[DFT (LDA)] β-HgS (F-43m): bulk modulus K = 67 GPa; vs lab value: HgS (cinnabar, P3121): bulk modulus = 19.4 GPa (powder, compressibility data)
[DFT-PBEsol] CuNiLa2As2 (P-6m2): bulk modulus K = 100 GPa
[PET-MAD-S 1.6 (machine-learned potential)] Y4GePTe2 (Cmmm): bulk modulus K = 66 GPa
[MACE-MPA-0 (machine-learned potential)] Zn2PtPdO4 (R-3m), periodic 1/1 multilayer: bulk modulus K = 122 GPa
[PET-OMat-S+D3(BJ) (machine-learned potential)] TlLiBr2Cl2 (P2_1/m), periodic 2/2 multilayer: bulk modulus K = 18 GPa
[hybrid DFT (HSE06)] RuOsN4 (P2/m), periodic 1/1 multilayer: bulk modulus K = 369 GPa
[MACE-MPA-0 (machine-learned potential)] GaLaTe2 (Pmn2_1): bulk modulus K = 43 GPa
[rVV10] 3R-NbSe2 (R3m): bulk modulus K = 46 GPa; vs lab value: NbSe2 (P63/mmc): bulk modulus = 41 GPa
[PET-OMat-S (machine-learned potential)] SnHf6GeN2 (Amm2), periodic 1/1 multilayer: bulk modulus K = 151 GPa
[DFT-PBEsol] Mn2CoRhZn4 (P4/mmm), 1 + 1 superlattice: bulk modulus K = 147 GPa
[DFT-PBEsol] AuCdTi4 (Pmmn), periodic 2/2 multilayer (remark: doubtful: it relaxed to a cell whose proportions differ from the given one's by over 8%): bulk modulus K = 126 GPa
[PET-OMat-S (machine-learned potential)] SnZrSe2S2 (C2), periodic 1/1 multilayer: bulk modulus K = 9 GPa
[hybrid DFT (HSE06)] GaAlPd2 (P4/mmm), periodic 1/1 multilayer: bulk modulus K = 159 GPa
[PET-OMat-S (machine-learned potential)] Rh2MnLa2 (Immm): bulk modulus K = 71 GPa
[PET-OMat-S (machine-learned potential)] GaAl2InAsPSb2 (P1), periodic 1/1 multilayer: bulk modulus K = 55 GPa
[DFT (r2SCAN)] Fe2Co4ZnSi (P4/nmm), 2 + 2 superlattice: bulk modulus K = 208 GPa
[EAM (force field)] Pd5Ni5Fe2 (Pmmm), periodic 1/1 multilayer: bulk modulus K = 156 GPa
[PET-OMat-S (machine-learned potential)] MnFeB (P4/mbm), 1 + 1 superlattice: bulk modulus K = 174 GPa
[PET-OMat-S (machine-learned potential)] RhPtCa2Si2 (P2_1/m), periodic 2/2 multilayer: bulk modulus K = 64 GPa
[DFT-PBEsol] Sn4Ca2Se3S3 (P2/m), periodic 1/1 multilayer: bulk modulus K = 57 GPa
[PET-MAD-S 1.6+D3(BJ) (machine-learned potential)] ZnRbAs (P6_3/mmc): bulk modulus K = 36 GPa
[PET-OMat-S (machine-learned potential)] Cu2NbTi3 (P4/mmm): bulk modulus K = 122 GPa
[DFT (r2SCAN)] ZrTiSi (Pma2), 2 + 2 superlattice: bulk modulus K = 125 GPa
[PET-MAD-S 1.6 (machine-learned potential)] Pb2SeS (P4/mmm), periodic 3/3 multilayer: bulk modulus K = 52 GPa